Computed values

Br6 Cu1 In1 Rb2 (Fm-3m, no. 225); HSEsol; calculated direct band gap 0.56 eV; ρ_calc 4.62 g/cm³; ΔE vs. competing phases 45 meV per atom
Bi1 La3 O6 (Pm, no. 6); r²SCAN; calculated direct band gap 3.63 eV
Mn2 Mo1 O6 Sc1 (R3, no. 146); r²SCAN; calculated direct band gap 0.46 eV
Cs1 N2 Ta1 (I-42d, no. 122); HSE06; calculated direct band gap 3.26 eV; vs measured: Cs1 N2 Ta1 (Fd-3m): band gap 2.2 eV (powder, diffuse reflectance)
Ca1 Ge2 H4 Sr5 (Amm2, no. 38); r2SCANh; calculated direct band gap 1.03 eV; ρ_calc 3.53 g/cm³; ΔE vs. competing phases 59 meV per atom
Cu1 Li1 Te2 Zn1 (P-4m2, no. 115); HSEsol; calculated direct band gap 1.74 eV; ρ_calc 5.67 g/cm³
Zr2IBr3 (Pmn21); HSE06; calculated direct band gap 0.89 eV
La1 Nb1 O4 (I4_1/amd, no. 141); HSE06; calculated direct band gap 5.84 eV; vs measured: La1 Nb1 O4 (monoclinic fergusonite, C2/c): band gap 4.35 eV (powder, UV-vis diffuse reflectance)
Bi2 O2 Se1 (C2/m, no. 12); HSE06; calculated direct band gap 1.69 eV
Br6 Cs2 Hf1 (P6_3mc, no. 186); r2SCAN+rVV10; calculated direct band gap 3.63 eV
UO3 (Cmcm); HSE06; calculated direct band gap 3.89 eV; vs measured: UO3 (P21): band gap 2.17 eV (experimental value quoted from Idriss)
ThMnSbN (P4/nmm); r2SCAN+rVV10; calculated direct band gap 0.83 eV
Li3NiCoO5 (P-1); r2SCAN+U; calculated direct band gap 1.45 eV
Au1 Na1 S2 (Amm2, no. 38), spin-restricted; HSE06; calculated direct band gap 1.81 eV; ρ_calc 5.01 g/cm³
CaMgSi (Pnma); r²SCAN; calculated direct band gap 0.18 eV; vs measured: band gap 0.26 eV (photoemission)
F4 Fe1 (P2_1/c, no. 14); r2SCANh; calculated direct band gap 3.01 eV; ρ_calc 3.51 g/cm³
Cd1 F4 Rb2 (I4/mmm, no. 139); HSE06; calculated direct band gap 7.10 eV
H6 Mn1 Ni1 O6 (P1, no. 1); r2SCAN+U+rVV10; calculated direct band gap 2.27 eV
KTl2ScF6 (I4/m); HSE06; calculated direct band gap 5.51 eV
Au1 C3 Hg1 N3 Tl1 (C2/m, no. 12); r2SCAN+rVV10; calculated direct band gap 2.71 eV
Ag2 Ba1 S4 Si1 (I-42m, no. 121); HSE06; calculated direct band gap 2.50 eV; vs measured: smallest direct gap 2.7 eV (powder, diffuse reflectance)
O7 Th1 V2 (P6_3/mmc, no. 194); r2SCAN+U; calculated direct band gap 3.45 eV
K1 Nb2 O6 Rb1 (Cm, no. 8); r2SCANh; calculated direct band gap 3.75 eV; ρ_calc 5.10 g/cm³; ΔE vs. competing phases 20 meV per atom
As1 Cs2 Na1 O4 (P2_1/m, no. 11); HSE06; calculated direct band gap 5.63 eV
BeGa2S4 (I-4); HSE06; calculated direct band gap 3.90 eV
Cu2 Mg1 O4 Tl2 (I4/mmm, no. 139); r2SCAN+rVV10; calculated direct band gap 0.52 eV
Ba1 O6 Pb1 Te1 (P6_322, no. 182); HSE06; calculated direct band gap 3.48 eV
K1 Na1 Se1 (P-62m, no. 189); HSE06; calculated direct band gap 2.70 eV
perovskite MnVO3; r²SCAN; calculated direct band gap 0.89 eV
Ag1 Hg1 I1 S1 (P2_12_12_1, no. 19); HSE06; calculated direct band gap 2.28 eV
Br4 K2 Pt1 (P4/mmm, no. 123); PBE; calculated direct band gap 1.49 eV
La1 Rb1 S2 (R-3m, no. 166); HSEsol; calculated direct band gap 3.63 eV; ρ_calc 4.01 g/cm³; ΔE vs. competing phases -135 meV per atom